{"compound": "As1 F8 Sb1", "space_group": "P2_1/m", "method": "r2SCAN+rVV10", "atomic volume [A^3/atom]": 14.8, "experimental value": "volume = 15.48 Å³/atom (diffraction)"}
{"compound": "NbO2F (niobium dioxide fluoride)", "space_group": "P3_121", "method": "DFT (r2SCAN)", "ΔHf [eV/atom]": -3.10}
{"compound": "NbSeIBr2", "space_group": "P2/c", "method": "hybrid DFT (HSE06)", "calculated bandgap energy [eV]": 1.66}
{"compound": "Br2 Co1 Mn2 S2", "space_group": "P-4m2", "method": "r2SCAN+rVV10", "ΔHf [eV/atom]": -0.93}
{"compound": "Ba2NiTaO6", "space_group": "R-3m", "method": "r2SCAN+U", "ΔHf [eV/atom]": -2.80}
{"compound": "K1 Mn3 O6", "space_group": "Cm", "method": "r2SCAN+U", "magnetization M [μB per atom]": 0.00}
{"compound": "GdClF2", "space_group": "Cmcm", "method": "DFT (r2SCAN)", "ΔHf [eV/atom]": -3.81}
{"compound": "CsCl-type NH4I", "method": "DFT (r2SCAN)", "magnetization M [μB per atom]": 0.00}
{"compound": "Li6 N2 O1 Zn1", "space_group": "R-3m", "method": "hybrid DFT (HSE06)", "calculated smallest direct gap [eV]": 3.16, "density [g/cm³]": 2.63, "E_hull (compound itself excluded from the hull) [meV per atom]": -5}
{"compound": "La1 Pt1 Si1", "space_group": "Imm2", "method": "DFT (r2SCAN)", "density [g/cm³]": 9.58, "cohesion energy [eV/atom]": 5.93, "DOS at the Fermi level [per eV per atom]": 0.416}
{"compound": "Mg5 O12 Te3", "space_group": "R3", "method": "r2SCAN+rVV10", "magnetization M [μB per atom]": 0.00}
{"compound": "F6 Mn1 Sn1", "space_group": "R-3", "method": "r2SCAN+U", "max. atomic moment [μ_B]": 4.28, "Js [T]": 0.00, "energy of the lowest non-ferromagnetic order relative to the ferromagnetic state [meV per magnetic atom]": -3}
{"compound": "Cu2AuVS4", "space_group": "P-42m", "method": "DFT (r2SCAN)", "ΔHf [eV/atom]": -0.59}
{"compound": "NaYO2 (sodium yttrium oxide)", "space_group": "C2/c", "method": "hybrid DFT (HSE06)", "calculated bandgap energy [eV]": 5.92}
{"compound": "Heusler YPd2Sb", "method": "DFT (r2SCAN)", "ΔHf [eV/atom]": -0.89}
{"compound": "Hg2 Ni1 O6 W1", "space_group": "P-1", "method": "r2SCAN+U", "atomic volume [A^3/atom]": 14.7}
{"compound": "RbPbBr3 (rubidium tribromoplumbate)", "space_group": "Pnma", "method": "a fit to the RPA's screening (on r2SCAN's bands)", "reciprocal screening length [Å⁻¹]": 1.15}
{"compound": "RbIO4 (rubidium metaperiodate)", "space_group": "I4_1/a", "method": "PBE0", "ΔHf [eV/atom]": -0.62}
{"compound": "NaPtSi", "space_group": "P213", "method": "DFT (r2SCAN)", "ΔHf [eV/atom]": -0.51}
{"compound": "Au4 Cs3 Ga1", "space_group": "Pmmn", "method": "hybrid DFT (HSE06)", "calculated bandgap energy [eV]": 0.00}
{"compound": "TlAl(SO4)2", "space_group": "P-3m1", "method": "hybrid DFT (HSE06)", "calculated bandgap energy [eV]": 6.50}
{"compound": "AlB2-type MgB2", "space_group": "P6/mmm", "method": "DFT (r2SCAN)", "density [g/cm³]": 2.66, "E_hull (compound itself excluded from the hull) [meV per atom]": -29, "cohesion energy [eV/atom]": 4.88, "DOS at the Fermi level [per eV per atom]": 0.22, "experimental value": "density = 2.57 g/cm³ (hexagonal, 298 K), cohesive energy = 323.3 kcal/mol (derived from the formation enthalpy)"}
{"compound": "GdWB2", "space_group": "Pnma", "method": "DFT (r2SCAN)", "magnetization M [μB per atom]": 1.80}
{"compound": "Fr2Rb2OBr2", "space_group": "Pbam", "method": "r2SCAN+rVV10", "calculated smallest direct gap [eV]": 1.74}